Simulation summary

When Ga2O3 (corundum, R-3c) is measured, the highest zone-centre phonon is 686.7 cm⁻¹ (film, Raman scattering).
Q: What does r²SCAN give for alpha-Ga2O3 (+3% biaxial strain in the (10-10) plane) (remark: without LO-TO splitting)?
A: The highest phonon wavenumber at q = 0 (without LO–TO splitting) is 670 cm-1.

Task: estimate the r²SCANh result for ordered W0.25Mo0.75Se2 in P-6m2, hexagonal (+1.5% uniaxial strain along [11-20], other dimensions held).
Answer: calculated energy band gap 1.38 eV

When unstrained BeS (F-43m) is measured, the band gap is 5.5 eV.
Q: What does HSE06 give for zinc-blende BeS in F-43m (-0.75% biaxial strain in the (110) plane)?
A: The calculated energy band gap is 4.07 eV.

Q: What does PET-OMat-S (machine-learned potential) give for Cd2Hg2ZnTe5 in R3m, rhombohedral?
A: The C44 is 13.13 GPa, the νH is 0.311, the vL (polycrystal) is 2.937 km s⁻¹, the polycrystalline transverse sound velocity is 1.537 km s⁻¹ and the θD from elastic constants is 156.2 K.

Q: What does HSE06 give for SrAuZn2Ga in I4mm, tetragonal?
A: The calculated energy band gap is 0.00 eV.

Task: estimate the LDA result for Sr4N2HI in R-3m, rhombohedral (remark: doubtful).
Answer: direction-averaged hole mass mh (harmonic mean) 3.604 mₑ

Q: What does TASK give for Cs2RuZnC6N6 in Fm-3m, cubic?
A: The me* is 1.57 mₑ.

Task: estimate the GGA-PBEsol result for RbCs2TeF in P4/mmm, tetragonal.
Answer: lowest zone-centre optic mode frequency (negative when imaginary) 29.96 cm-1

Task: estimate the HISS result for AuIn2 in Fm-3m, cubic (-1.6% uniaxial strain along [111]) (remark: without LO-TO splitting).
Answer: highest phonon wavenumber at q = 0 (without LO–TO splitting) 129 cm-1

Task: estimate the LDA result for AuAg2Sn in P4/mmm, tetragonal.
Answer: volume per atom 17.7 Å³ per atom

Task: estimate the rVV10 result for ZrSn3Se8 in P2/m, monoclinic (on the lattice of VSn3Se8).
Answer: lowest zone-centre optic mode frequency (negative when imaginary) 28.62 cm-1

Task: estimate the mBEEF result for ScPtPd2 in P4/mmm (at 10 GPa).
Answer: average DOS within approximately ±0.2 eV of the Fermi level 0.689 states/eV per atom and Fermi velocity averaged over the Fermi surface 3.889 10⁵ m/s

Q: What does HISS give for SrCaLa4In2N2 in I4/mmm, tetragonal (remark: doubtful: the cell and its end members may not have kept one structure)?
A: The mixing enthalpy with respect to P4/mmm SrLa2InN and P4/mmm CaLa2InN is 1.943 meV atom⁻¹.

Q: What does r²SCAN-L give for 2H-TaS2 (+1.5% uniaxial strain along [1-100])?
A: The average DOS within approximately ±0.2 eV of the Fermi level is 0.812 states/eV per atom.

Q: What does LDA give for Ga2Al2PN3 in R3m, rhombohedral?
A: The average DOS within approximately ±0.2 eV of the Fermi level is 0.105 states/eV per atom.

Q: What does HSE06 give for Zn2Cd2Se3Te in Pm, monoclinic?
A: The calculated energy band gap is 1.08 eV.

Q: What does HSE12s give for Be2Zn2STe3 in Pmm2?
A: The calculated energy band gap is 2.34 eV.

Q: What does GGA-PBEsol give for CuScTe2 in R3m, rhombohedral?
A: The lowest zone-centre optic mode frequency (negative when imaginary) is 20.46 cm-1.

Q: What does r²SCAN-L give for Mg4Pd2GaAl in P-6m2, hexagonal?
A: The average DOS within approximately ±0.2 eV of the Fermi level is 0.309 states/eV per atom.

Task: estimate the HISS result for ordered TiGe0.5Si1.5 in P4/nmm, tetragonal.
Answer: average DOS within approximately ±0.4 eV of the Fermi level 0.525 states/eV per atom

Task: estimate the GGA-PBEsol result for InGa5Bi6 in P3m1, trigonal (at 4 GPa) (remark: without LO-TO splitting).
Answer: highest phonon wavenumber at q = 0 (without LO–TO splitting) 203 cm-1

Q: What does r²SCAN give for Cd2Zn4TeSSe4 in P1, triclinic?
A: The direction-averaged hole mass mh (harmonic mean) is 0.290 mₑ, the arithmetic mean of the Voigt and Reuss shear moduli is 23.84 GPa, the Hill Young's modulus EH is 63.00 GPa, the Γ-point frequency of the computational cell's topmost phonon branch is 282.8 cm-1, the mixing enthalpy with respect to Cm CdZn2SSe2 and Cm CdZn2TeSe2 is 7.198 meV atom⁻¹ and the νH is 0.321.

Q: What does MACE-MPA-0 (machine-learned potential) give for Nb3CuN in Pm-3m, cubic?
A: The formation energy from the elements is -0.45 eV atom⁻¹.

Task: estimate the r²SCAN result for Sr2PtPd3 in R-3m, rhombohedral (+1.6% biaxial strain in the (10-10) plane, other dimensions held).
Answer: average DOS within approximately ±0.2 eV of the Fermi level 0.454 states/eV per atom, strain energy 7.059 meV atom⁻¹ and mean in-plane stress (negative in compression) 3.342 GPa